Task: estimate the GGA-PBEsol result for zirconium titanium nitride (ZrTi2N3) (space group Cmcm, No. 63).
Answer: electronic DOS in a window of about ±0.4 eV centered on the Fermi energy 0.403 states/eV per atom and ΔE vs. I4/mmm order 2.738 meV atom⁻¹

Experimentally, C (diamond, Fd-3m) has a bulk modulus of 460 GPa.
Task: estimate the GFN1-xTB (tight binding) result for 4H diamond (C) (space group P6_3/mmc, No. 194).
Answer: bulk modulus B_0 530 GPa

Q: What does LDA give for ordered Hf0.5Zr0.5 (space group P-6m2, No. 187) ((0001) in-plane biaxial strain of +2%, no out-of-plane cell relaxation) (remark: without LO-TO splitting)?
A: The maximum zone-center phonon frequency (no LO-TO splitting) is 134 cm^-1.

Q: What does rigid-ion Morse (force field) give for ordered Ge0.5Si0.5O2 (space group I-4, No. 82) (remark: doubtful)?
A: The average volume per atom is 18.9 A^3/atom.

Q: What does GGA-PBEsol give for gallium aluminum arsenide (Ga2AlAs3) (space group Imm2, No. 44)?
A: The CBM effective mass is 0.04 mₑ.

Q: What does rev-vdW-DF2 give for ordered Ga0.5Al0.5 (space group Cm, No. 8) (+2.25% shear, axes [001] and [010])?
A: The electronic DOS in a window of about ±0.2 eV centered on the Fermi energy is 0.390 states/eV per atom.

Task: estimate the LDA result for niobium tin selenide (NbSn3Se8) (space group P-6m2, No. 187) (remark: doubtful: it includes the strain energy of another functional's geometry).
Answer: formation enthalpy -0.29 eV atom⁻¹

Task: estimate the SevenNet-0 (machine-learned potential) result for K3Br2I (space group P-6m2, No. 187).
Answer: bulk modulus B_0 9 GPa

Experimentally, InN (P63mc) has a volume of 15.39 Å³/atom (diffraction).
Q: What does PET-OMAD-S+D3(BJ) (machine-learned potential) give for wurtzite InN?
A: The average volume per atom is 15.2 A^3/atom.

Task: estimate the HSE06 result for a 2D sheet of Zn3SnS2Se2 (remark: doubtful).
Answer: E_vac − E_CBM 3.92 eV

Experiment gives unstrained AlN (P63mc) a longitudinal speed of sound of 10.45 km/s (ceramic, sintered, 1-2% porosity, typical value) and a transverse speed of sound of 6.396 km/s (single crystal, average of measured single-crystal elastic constants). Experiment gives unstrained AlN (hexagonal, P63mc) a C44 of 118 GPa (single crystal, 298 K) and a Poisson's ratio of 0.25 (ceramic). Experiment gives unstrained AlN (wurtzite, P63mc) a Debye temperature of 1150 K.
Q: What does PET-MAD-S 1.6 (machine-learned potential) give for wurtzite AlN (space group P63mc) (on the lattice of GaN)?
A: The c44 is 108.0 GPa, the ν_VRH is 0.172, the longitudinal sound velocity v_l (polycrystalline) is 10.08 km/s, the transverse sound velocity v_t of the polycrystalline aggregate is 6.345 km/s and the θ_D^el is 924.8 K.

As measured, TiMnO3 (R-3) has an ordered moment of 4.55 μB (trigonal, for Mn, 4.2 K).
Task: estimate the HSE06 result for pyrophanite (TiMnO3) (space group R-3) (remark: not the ground state).
Answer: maximum spin magnetic moment on a single atom 4.533 μB